DFT results

| compound | space group | case | theory | remark | valence band maximum below the vacuum level [eV] | lab value |
|---|---|---|---|---|---|---|
| 2H-GaS | - | two-dimensional (2D) nanosheet, 3L | r2SCAN+rVV10 | - | 6.09 | GaS (P63/mmc): ionisation energy = 6.5 eV |
| (110)-oriented zinc-blende GaP surface | F-43m | 15.4 Å thin film | PBEsol | - | 5.29 | ionisation energy = 5.95 eV ((110) face) |
| SnS2 | - | V_Sn^0 defect in a sheet, supercell of 36 atoms | HSE06@PBE | - | 6.72 | - |
| Ga3Te2Se | - | two-dimensional (2D) nanosheet | BLYP | doubtful | 4.98 | - |